Simulation summary

Compound & Symmetry & System & Method & Remark & Result & expt. \\
\hline
zinc-blende SiGe & F-43m & - & PET-OMat-S (machine-learned potential) & - & G_VRH 53.24 GPa; aggregate Young's modulus Y (VRH) 128.3 GPa; elastic constant C11 125.0 GPa; elastic constant C12 46.08 GPa; elastic constant C44 65.07 GPa & - \\
hessite (disilver telluride) & - & - & DFT (PBEsol) & - & G_VRH 18.22 GPa; aggregate Young's modulus Y (VRH) 50.33 GPa; Poisson's ratio (Hill) 0.381; aggregate compressional wave velocity V_P 3.303 km s⁻¹; polycrystalline transverse sound velocity 1.446 km s⁻¹; Debye characteristic temperature from elastic data 174.0 K & Debye temperature 150 K (α, monoclinic, 80 K) \\
TiCuAl2 & P4/mmm & - & SevenNet-0 (machine-learned potential) & - & G_VRH 39.39 GPa; aggregate Young's modulus Y (VRH) 106.6 GPa; elastic constant C11 157.9 GPa; elastic constant C12 97.19 GPa; elastic constant C13 101.8 GPa; elastic constant C33 171.4 GPa & - \\
cubic NiPd₃ & #221 & same cell size and shape as Al₃Ni & SevenNet-0 (machine-learned potential) & - & G_VRH 61.11 GPa; aggregate Young's modulus Y (VRH) 166.8 GPa; elastic constant C11 240.8 GPa; elastic constant C12 187.7 GPa; elastic constant C44 105.7 GPa; Poisson's ratio (Hill) 0.365 & - \\
wurtzite aluminium arsenide & - & - & DFT (PBEsol) & - & G_VRH 38.20 GPa; aggregate Young's modulus Y (VRH) 97.43 GPa; elastic constant C11 128.6 GPa; elastic constant C12 50.43 GPa; elastic constant C13 36.36 GPa & AlAs (F-43m): shear modulus 44 GPa, Young's modulus 116 GPa \\
orthorhombic Pb₂HfTiO₆ & #44 & - & MACE-MPA-0 (machine-learned potential) & - & G_VRH 49.92 GPa; aggregate Young's modulus Y (VRH) 131.0 GPa & - \\
orthorhombic Sn₂GeSi₅ & #35 & - & GFN1-xTB (tight binding) & - & G_VRH 31.68 GPa; aggregate Young's modulus Y (VRH) 82.69 GPa & - \\
L12 Pd₃Sn & - & - & PET-MAD-S 1.6 (machine-learned potential) & - & G_VRH 53.89 GPa; aggregate Young's modulus Y (VRH) 142.6 GPa; elastic constant C11 188.1 GPa; elastic constant C12 107.2 GPa; elastic constant C44 65.29 GPa; Poisson's ratio (Hill) 0.323 & - \\
diamond-cubic Ge & Fd-3m & - & GFN1-xTB (tight binding) & - & G_VRH 32.58 GPa; aggregate Young's modulus Y (VRH) 84.51 GPa; elastic constant C11 103.7 GPa; elastic constant C12 52.20 GPa; elastic constant C44 38.12 GPa; Poisson's ratio (Hill) 0.297 & shear modulus 55.7 GPa (isotropic average), Young's modulus 133 GPa (single crystal, 298 K, whisker, along its axis), C11 129 GPa (single crystal, 300 K), C12 48 GPa (cubic, single crystal, 298 K), C44 66.7 GPa (300 K), Poisson's ratio 0.27 (298 K) \\
monoclinic HfTaNb₄N₆ & #6 & - & PET-OMAD-S (machine-learned potential) & - & G_VRH 162.0 GPa; aggregate Young's modulus Y (VRH) 408.8 GPa; Poisson's ratio (Hill) 0.262; aggregate compressional wave velocity V_P 6.864 km s⁻¹; polycrystalline transverse sound velocity 3.900 km s⁻¹; Debye characteristic temperature from elastic data 587.8 K & - \\
Sb2Te3 & R-3m & - & DFT-LDA & - & G_VRH 27.92 GPa; aggregate Young's modulus Y (VRH) 69.92 GPa; elastic constant C11 89.47 GPa; elastic constant C12 24.20 GPa; elastic constant C13 34.32 GPa; elastic constant C33 61.76 GPa & shear modulus 18 GPa (polycrystal, 300 K, resonant ultrasound), Young's modulus 45 GPa (polycrystal, 300 K, resonant ultrasound) \\
hexagonal TiMo₃N₄ & #187 & - & PET-OMat-S (machine-learned potential) & - & G_VRH 204.8 GPa; aggregate Young's modulus Y (VRH) 506.6 GPa; elastic constant C11 558.8 GPa; elastic constant C12 187.2 GPa; elastic constant C13 181.3 GPa; elastic constant C33 682.8 GPa & - \\
trigonal FePtPd & #156 & - & PET-OMat-S (machine-learned potential) & not the ground state & G_VRH 71.21 GPa; aggregate Young's modulus Y (VRH) 186.9 GPa; elastic constant C11 282.8 GPa; elastic constant C12 121.8 GPa; elastic constant C13 97.25 GPa; elastic constant C33 294.4 GPa & - \\
trigonal NaLiV₂O₄ & #164 & same cell size and shape as NaLiNb₂O₄ & PET-MAD-S 1.6 (machine-learned potential) & - & G_VRH 75.87 GPa; aggregate Young's modulus Y (VRH) 172.1 GPa; elastic constant C11 231.2 GPa; elastic constant C12 52.59 GPa; elastic constant C13 -18.76 GPa; elastic constant C33 221.5 GPa & - \\
tetragonal Ti₇Cu₃Al₄ & #99 & - & MACE-MPA-0 (machine-learned potential) & - & G_VRH 54.37 GPa; aggregate Young's modulus Y (VRH) 142.3 GPa; elastic constant C11 181.7 GPa; elastic constant C12 78.83 GPa; elastic constant C13 108.6 GPa; elastic constant C33 161.3 GPa & - \\
hexagonal CaPb₉Co₂ & #191 & - & PET-OMat-S (machine-learned potential) & - & G_VRH 8.75 GPa; aggregate Young's modulus Y (VRH) 24.51 GPa; elastic constant C11 54.00 GPa; elastic constant C12 40.86 GPa; elastic constant C13 34.69 GPa; elastic constant C33 44.73 GPa & - \\
hexagonal Ti₄InAlC₂ & #187 & - & MACE-MPA-0 (machine-learned potential) & - & G_VRH 82.84 GPa; aggregate Young's modulus Y (VRH) 207.6 GPa; elastic constant C11 260.4 GPa; elastic constant C12 97.80 GPa; elastic constant C13 73.06 GPa; elastic constant C33 252.9 GPa & - \\
orthorhombic Ag₅CuSn₂ & #25 & - & PET-OMat-S (machine-learned potential) & - & G_VRH 12.40 GPa; aggregate Young's modulus Y (VRH) 35.23 GPa & - \\
monoclinic Ga₅AlAs₆ & #6 & - & GFN1-xTB (tight binding) & - & G_VRH 26.87 GPa; aggregate Young's modulus Y (VRH) 68.53 GPa & - \\
hexagonal MoFeB & #189 & - & MACE-MPA-0 (machine-learned potential) & - & G_VRH 122.7 GPa; aggregate Young's modulus Y (VRH) 318.3 GPa; elastic constant C11 397.3 GPa; elastic constant C12 138.5 GPa; elastic constant C13 234.2 GPa; elastic constant C33 359.4 GPa & - \\
trigonal TaNbN₂ & #150 & - & SevenNet-l3i5 (machine-learned potential) & - & G_VRH 121.0 GPa; aggregate Young's modulus Y (VRH) 315.8 GPa; elastic constant C11 387.1 GPa; elastic constant C12 230.4 GPa; elastic constant C13 161.4 GPa; elastic constant C33 557.2 GPa & - \\
orthorhombic TaSbO₅ & #26 & - & DFT (PBEsol) & - & G_VRH 67.49 GPa; aggregate Young's modulus Y (VRH) 181.6 GPa; Poisson's ratio (Hill) 0.345; aggregate compressional wave velocity V_P 6.592 km s⁻¹; polycrystalline transverse sound velocity 3.203 km s⁻¹ & - \\
tetragonal Nb₂MnFe & #123 & - & MACE-MPA-0 (machine-learned potential) & - & G_VRH 70.19 GPa; aggregate Young's modulus Y (VRH) 189.3 GPa; elastic constant C11 326.8 GPa; elastic constant C12 158.7 GPa; elastic constant C13 150.8 GPa; elastic constant C33 302.5 GPa & - \\
ceria (CeO2) & Fm-3m & - & vdW-DF-cx+U & - & G_VRH 81.70 GPa; aggregate Young's modulus Y (VRH) 215.3 GPa; elastic constant C11 360.4 GPa; elastic constant C12 115.0 GPa; elastic constant C44 61.89 GPa & shear modulus 82.7 GPa (cubic fluorite, ceramic, ultrasonic shear sound speed and XRD density), Young's modulus 200 GPa (ceramic, 297 K), C11 403 GPa (Brillouin scattering), C12 105 GPa (Brillouin scattering), C44 60 GPa (fluorite, single crystal, 298 K) \\
trigonal Ag₃ClBr₂ & #164 & - & GFN1-xTB (tight binding) & - & G_VRH 9.17 GPa; aggregate Young's modulus Y (VRH) 26.10 GPa; elastic constant C11 70.98 GPa; elastic constant C12 49.15 GPa; elastic constant C13 52.89 GPa & - \\
monoclinic Ge₅Si₇ & #8 & - & PET-OMat-S (machine-learned potential) & - & G_VRH 53.42 GPa; aggregate Young's modulus Y (VRH) 128.9 GPa; Poisson's ratio (Hill) 0.206; Vickers hardness predicted by an empirical model 8.066 GPa; aggregate compressional wave velocity V_P 6.355 km s⁻¹; polycrystalline transverse sound velocity 3.866 km s⁻¹ & - \\
tetragonal Ba₂CoMoO₆ & #123 & - & MACE-MPA-0 (machine-learned potential) & - & G_VRH 54.28 GPa; aggregate Young's modulus Y (VRH) 137.1 GPa; elastic constant C11 209.0 GPa; elastic constant C12 94.45 GPa; elastic constant C13 58.39 GPa; elastic constant C33 101.3 GPa & - \\
rhombohedral InAlCdO₄ & #160 & - & SevenNet-l3i5 (machine-learned potential) & - & G_VRH 39.39 GPa; aggregate Young's modulus Y (VRH) 108.7 GPa; elastic constant C11 202.6 GPa; elastic constant C12 111.0 GPa; elastic constant C13 117.1 GPa; elastic constant C33 276.7 GPa & - \\
tetragonal MgZnO₂ & #115 & - & DFT (PBEsol) & - & G_VRH 42.38 GPa; aggregate Young's modulus Y (VRH) 114.9 GPa; elastic constant C11 214.3 GPa; elastic constant C12 71.35 GPa; elastic constant C13 119.4 GPa & - \\
orthorhombic Al₃PAs₂ & #21 & - & GFN1-xTB (tight binding) & - & G_VRH 31.58 GPa; aggregate Young's modulus Y (VRH) 82.14 GPa; highest zone-center phonon frequency of the computed cell 403.4 cm⁻¹; configurational energy (I4̄m2 ordering taken as zero) -3.313 meV per atom & - \\
Ca2GeO4 & P21/c & on the lattice of Ca2SiO4 & MACE-MPA-0 (machine-learned potential) & - & G_VRH 37.76 GPa; aggregate Young's modulus Y (VRH) 100.7 GPa; Poisson's ratio (Hill) 0.333; aggregate compressional wave velocity V_P 6.407 km s⁻¹; polycrystalline transverse sound velocity 3.206 km s⁻¹; Debye characteristic temperature from elastic data 444.2 K & - \\
tetragonal SnCuPF & #123 & - & PET-MAD-S 1.6 (machine-learned potential) & - & G_VRH 35.16 GPa; aggregate Young's modulus Y (VRH) 90.82 GPa; elastic constant C11 96.98 GPa; elastic constant C12 38.81 GPa; elastic constant C13 34.10 GPa; elastic constant C33 320.1 GPa & - \\